First-principles data

Compound  Symmetry  lab value  Functional  Mean atomic volume [Å³/atom]
Nb3Ir  Pm-3n  volume = 16.92 Å³/atom (diffraction)  PET-OMat-S (machine-learned potential)  17.3